First-principles data

MACE-MPA-0 (machine-learned potential) run on CoNi2Ga6 [No. 164], (10-10) surface, film thickness 10.4 Å finished: surface energy per unit area = 1.20 J/m^2
HSEsol run on Heusler Co2MnGa [No. 225] finished: magnetization M = 1.53 Bohr magnetons per atom [lab value: saturation moment per atom 1.012 μB (L21 full Heusler (Cu2MnAl type), magnetometry)]
r²SCAN+SOC run on Sc2Ir3Ga [No. 164], Zn incorporated on the Ga sublattice, on 1 of 6 sublattice sites finished: DOS within ~0.4 eV of EF = 0.182 states/eV per atom
SOGGA run on WRuCu2Al6 [No. 38] (remark: doubtful: it includes the strain energy of another functional's geometry) finished: heat of formation = -0.18 eV/atom
DFT-PBEsol run on La9ScSn2 [No. 123], neutral La interstitial, 24-site supercell (remark: doubtful: the result may have an error that comes from the set-up or the analysis) finished: max. displacement of host atoms = 2.172 Å
vdW-DF3-opt2 run on AgCdInSe3 [No. 8], (010) surface, film thickness 6.4 Å finished: calculated direct gap Eg,dir = 1.000 eV
AM05 run on Ta4NbCN4 [No. 156] finished: DOS within ~0.4 eV of EF = 0.317 states/eV per atom
SOGGA run on InSnBi [I4mm], (100) surface, 3.6 Å film finished: calculated electronic band gap = 0.00 eV